Simulation summary

AuC2N3 [No. 63] by r2SCAN+D3(BJ) -> volume 14 Å³ per atom
magnesium monoxide by AM05 -> volume 9 Å³ per atom [experimental value: volume 9.35 Å³/atom (300 K, diffraction)]
In2Ga4TeS3Se2 [No. 8] by HISS -> calculated band gap 2.3 eV
Ga2AlP2Sb [No. 156] by PBEsol+D3 -> volume 23 Å³ per atom
ZrTiGe [No. 129] by PET-OMat-S (machine-learned potential) (remark: without LO-TO splitting) -> top optical phonon 300 cm⁻¹
AsSeCl [No. 11] by DFT-LDA -> bulk modulus 30 GPa
ordered MgS0.4Te0.6 [No. 119], sheared by +5.4% between the [110] and [001] axes by PET-OMAD-S (machine-learned potential) -> energy relative to the unstrained cell 4.521 meV/atom, shear stress 0.959 GPa
MgCu2SiSeTe3 [No. 8], ε_biax = +2.25% in the (001) plane by BLYP -> energy relative to the unstrained cell 4.987 meV/atom, mean in-plane stress, positive in tension 1.234 GPa
ordered Sc0.5In0.5N [No. 156] by MS-B86bl -> volume 15 Å³ per atom
ruthenium diselenide [No. 205] by GGA-PBEsol -> longitudinal speed of sound in a polycrystal 5.995 km/s, transverse speed of sound in a polycrystal 3.519 km/s, elastic Debye temperature 449.2 K
SrNiGeZn2 [Cmcm] by r²SCAN -> density 6.195 g/cm³, mean distance to the nearest neighbour 2.549 Å, lattice constant a 6.149 Å, lattice constant b 9.959 Å, lattice constant c 6.123 Å, mean distance from the Ge site to its 5 nearest neighbours 2.583 Å
HfNbV2N4 [No. 156] by HSE -> calculated band gap 0.0 eV
VNb2 [No. 139] by PET-OMat-S (machine-learned potential) -> lowest optical phonon at the zone centre (negative if imaginary) 154.0 cm⁻¹
BaCu2Al [No. 166], uniaxial strain ε = +0.75% along [0001] by r²SCAN -> volume 23 Å³ per atom
Zn6S4SeTe [No. 156] by GW (G0W0 from HSE06) -> calculated smallest direct gap 1.683 eV
TeSe3O12 [No. 3] by r²SCAN -> shortest distance from Se to its first shell of neighbours 1.767 Å, longest distance from Se to its first shell of neighbours 1.876 Å
Zn2OS [No. 122] by GGA-PBEsol -> mean electron mass 0.15 electron masses
ordered Mo0.5W0.5Ge2 [No. 65] by HSE -> lowest optical phonon at the zone centre (negative if imaginary) 136.0 cm⁻¹
SrZn2Pd3 [No. 191] by SevenNet-l3i5 (machine-learned potential) -> elastic constant C44 36.35 GPa, highest zone-centre vibration of the computed cell 246.9 cm⁻¹, Poisson's ratio (Hill average) 0.332, longitudinal speed of sound in a polycrystal 4.266 km/s, transverse speed of sound in a polycrystal 2.138 km/s, elastic Debye temperature 268.3 K
Ti5Cu [No. 65] by PET-OMAD-S (machine-learned potential) (remark: doubtful: it relaxed to a cell whose proportions differ from the given one's by over 8%) -> energy of formation 0.0 eV per atom
Nb2SO3 [Pm] by DFT-LDA (remark: doubtful: it includes the strain energy of another functional's geometry) -> energy of mixing from NbO2 and NbS2 in the R3m structure 34.97 meV/atom
A-type yttrium sesquioxide, sheared by +1.8% between the [0001] and [11-20] axes by r²SCAN -> mean distance to the nearest neighbour 2.264 Å, shortest distance from Y to its first shell of neighbours 2.196 Å, longest distance from Y to its first shell of neighbours 2.593 Å
ordered CdSe0.5Te0.5 [No. 122] by DFT-LDA -> volume 30 Å³ per atom
Zn2SnGeO6 [R3] by GGA-PBEsol -> energy of formation -1.6 eV per atom
YCuIn5 [No. 123] by HSE -> volume 23 Å³ per atom
NaAg3HfS4 [No. 215] by AM05 -> static permittivity 7
Ga2AlSb2As [Imm2] by GGA-PBEsol -> energy of formation -0.2 eV per atom
Cu3BiS4 [No. 121] by r2SCAN+SOC -> volume 20 Å³ per atom
B2 CoGa [Pm-3m], +1% biaxial strain in the (111) plane by r2SCAN-L -> volume 12 Å³ per atom [experimental value: unstrained CoGa (Pm-3m): volume 11.92 Å³/atom (diffraction)]
Mg3ZnO4 [P3m1] by HSE -> calculated band gap 3.7 eV
ordered Mg0.5Cd0.5GeP1.5As0.5 [No. 1], uniaxial strain ε = +1.5% along [010] by GGA-PBEsol (remark: doubtful) -> mean electronic relative permittivity 11.93, long-wavelength refractive index (mean over directions) 3.454
ordered TaSi0.5Ge0.5 [No. 38] by GGA-PBEsol -> energy of formation -0.3 eV per atom